First-principles data

1. Au2Mg2Y [I4/mmm, #139]: PET-MAD-S 1.6 (machine-learned potential) (remark: without LO-TO splitting) highest zone-center phonon 333 cm⁻¹
2. CsNa2NbO4 [I-42m, #121]: r2SCAN (remark: without LO-TO splitting) highest zone-center phonon 808 cm⁻¹
3. BaBi [P-6m2, #187]: PBEsol (remark: without LO-TO splitting) highest zone-center phonon 100 cm⁻¹
4. In2N4ScY [R3m, #160]: PET-OMat-S (machine-learned potential) (remark: without LO-TO splitting) highest zone-center phonon 580 cm⁻¹
5. Cu2GaSr2 [Immm, #71]: PBEsol (remark: without LO-TO splitting) highest zone-center phonon 193 cm⁻¹
6. Rh2CuAl [Fm-3m]: r2SCAN (remark: without LO-TO splitting) highest zone-center phonon 306 cm⁻¹
7. Al5P3Sb2 [R3m, #160], -3% equibiaxial strain in (10-10): PET-OMat-S (machine-learned potential) (remark: without LO-TO splitting) highest zone-center phonon 447 cm⁻¹
8. GaInN2 [R3m, #160]: GFN1-xTB (tight binding) (remark: without LO-TO splitting) highest zone-center phonon 491 cm⁻¹
9. CaSbSr [I4/mmm, #139], 4 GPa: r2SCAN (remark: without LO-TO splitting) highest zone-center phonon 233 cm⁻¹
10. Au2CuNb3Zn6 [Cmmm, #65], uniaxial strain ε = -2.4% along [010]: PBEsol (remark: without LO-TO splitting) highest zone-center phonon 239 cm⁻¹
11. Li3BiTe4 [Cmmm]: HSE06 (remark: without LO-TO splitting) highest zone-center phonon 265 cm⁻¹
12. FeB-type LaSi: PET-OMAD-S (machine-learned potential) (remark: without LO-TO splitting) highest zone-center phonon 313 cm⁻¹
13. CdO2S2Sr2Zn [Cm, #8]: SevenNet-0 (machine-learned potential) (remark: without LO-TO splitting) highest zone-center phonon 480 cm⁻¹
14. AlCuNiZr [F-43m, #216], -0.75% equibiaxial strain in (001): MACE-MPA-0 (machine-learned potential) (remark: without LO-TO splitting) highest zone-center phonon 269 cm⁻¹
15. Cl6HfLi2 [R-3, #148]: rVV10 (remark: without LO-TO splitting) highest zone-center phonon 318 cm⁻¹
16. Al3C4Si2Zr3 [P-3m1, #164]: PET-OMat-S (machine-learned potential) (remark: without LO-TO splitting) highest zone-center phonon 625 cm⁻¹
17. β-As2Te3 [R-3m, #166], uniaxial strain ε = -1.5% along [0001]: LDA (remark: without LO-TO splitting) highest zone-center phonon 198 cm⁻¹; vs experimental value: unstrained As2Te3 (R-3m): highest zone-centre phonon 198.3 cm⁻¹ (powder, 295 K, Raman scattering)
18. BaZnAsF [P4/nmm]: PBEsol (remark: without LO-TO splitting) highest zone-center phonon 272 cm⁻¹
19. B2Br5Cl [Pm, #6]: rVV10 (remark: without LO-TO splitting) highest zone-center phonon 848 cm⁻¹
20. RuIrO4 [Cmmm]: HSE06 (remark: without LO-TO splitting) highest zone-center phonon 737 cm⁻¹
21. 2H β-GaSe, +1% equibiaxial strain in (10-10): HSE06+D3 (remark: without LO-TO splitting) highest zone-center phonon 309 cm⁻¹; vs experimental value: unstrained GaSe (hexagonal layered (beta), P63/mmc): highest zone-centre phonon 306.4 cm⁻¹ (single crystal, Raman scattering)
22. BaILiO6Sr [R3, #146]: r2SCAN (remark: doubtful; without LO-TO splitting) highest zone-center phonon 717 cm⁻¹
23. NiTi2 [I4/mmm, #139], +2.4% equibiaxial strain in (001): HISS (remark: without LO-TO splitting) highest zone-center phonon 348 cm⁻¹
24. I5Na4Tl [Immm, #71]: PET-MAD-S 1.6 (machine-learned potential) (remark: without LO-TO splitting) highest zone-center phonon 156 cm⁻¹